Calculated properties

hexagonal MoPF (No. 187) by PET-MAD-S 1.6 (machine-learned potential) (remark: doubtful: it includes the strain energy of another functional's geometry) -> E$_f$ -0.77 eV/atom
cubic BaSnHfTiO$_6$ (No. 216) by PBEsol -> E$_f$ -2.89 eV/atom
trigonal Al$_6$P$_5$As (No. 156) by PBEsol -> E$_f$ -0.55 eV/atom
AgCuO4 (Amm2) by PBEsol -> E$_f$ 0.17 eV/atom
trigonal InGaSc$_2$N$_4$ (No. 156), P3m1 order with 10% unlike pairs by rSCAN (remark: doubtful: it includes the strain energy of another functional's geometry) -> E$_f$ -1.12 eV/atom
monoclinic Pb$_3$C$_2$Ge (No. 8) by MACE-MPA-0 (machine-learned potential) -> E$_f$ 1.09 eV/atom
monoclinic Y$_4$P$_3$F$_3$ (No. 10) by SevenNet-0 (machine-learned potential) -> E$_f$ -2.38 eV/atom
TaMo3CN (Cm) by LDA (remark: doubtful: it includes the strain energy of another functional's geometry) -> E$_f$ -0.41 eV/atom
trigonal HgZnS$_2$ (No. 156) by PBEsol -> E$_f$ -0.45 eV/atom
K2Ni12As7 (P-6) by PBE -> E$_f$ -0.26 eV/atom
trigonal MoReS$_3$Se (No. 156) by PBE+D3(BJ) -> E$_f$ -0.63 eV/atom
orthorhombic Li$_2$NiAs$_2$ (No. 63) by PBE -> E$_f$ -0.47 eV/atom
VS2 (Pa-3) by r2SCAN (remark: doubtful: it includes the strain energy of another functional's geometry) -> E$_f$ -0.80 eV/atom
GeBiSbTe4, nanosheet by PET-MAD-S 1.6 (machine-learned potential) -> E$_f$ -0.14 eV/atom
trigonal SnPtS$_4$ (No. 164) by LDA (remark: doubtful: it includes the strain energy of another functional's geometry) -> E$_f$ -0.51 eV/atom
orthorhombic BaPb$_2$Ti$_3$O$_9$ (No. 65) by r2SCAN -> E$_f$ -2.86 eV/atom
tetragonal LiBiO$_2$ (No. 99) by PBE (remark: doubtful: it includes the strain energy of another functional's geometry) -> E$_f$ -1.40 eV/atom
W3TiS7Se (P3m1) by PBEsol (remark: doubtful: it includes the strain energy of another functional's geometry) -> E$_f$ -0.98 eV/atom
Ga4Al3As7 (R3m) by PBEsol -> E$_f$ -0.36 eV/atom
trigonal MgGeZnO$_3$ (No. 156) by PBE (remark: doubtful: it includes the strain energy of another functional's geometry) -> E$_f$ -1.54 eV/atom
Fe4SnGe7 (Amm2) by SevenNet-l3i5 (machine-learned potential) -> E$_f$ -0.06 eV/atom
orthorhombic Re$_3$Al (No. 63) by SCAN (remark: doubtful: it includes the strain energy of another functional's geometry) -> E$_f$ -0.02 eV/atom
cubic Rh$_2$Bi (No. 225) by vdW-DF-cx -> E$_f$ 0.35 eV/atom
Mg2CdZn2Te5 (Imm2) by PBEsol -> E$_f$ -0.55 eV/atom
hexagonal Ti$_2$Mo$_2$C$_3$Si (No. 194) by LDA (remark: doubtful: it includes the strain energy of another functional's geometry) -> E$_f$ -0.45 eV/atom
Sc3InN4 (P4/mmm) by PBEsol -> E$_f$ -1.50 eV/atom
K2AuInCl6 (Fm-3m) by r2SCAN -> E$_f$ -1.42 eV/atom
orthorhombic TaNbN$_2$ (No. 59) by PET-MAD-S 1.6 (machine-learned potential) -> E$_f$ -1.12 eV/atom
hexagonal Y$_3$Ni$_7$C$_2$ (No. 194) by PBE -> E$_f$ -0.26 eV/atom
monoclinic TiNbVSi$_6$ (No. 3) by rev-vdW-DF2 -> E$_f$ -0.48 eV/atom
rhombohedral Fe$_2$OSe (No. 166) by PBEsol -> E$_f$ -0.34 eV/atom
trigonal PtSb$_2$ (No. 164) by LDA -> E$_f$ -0.26 eV/atom [expt.: PtSb2 (Pa-3): formation enthalpy = -161 kJ/mol (at 298 K, by direct synthesis calorimetry)]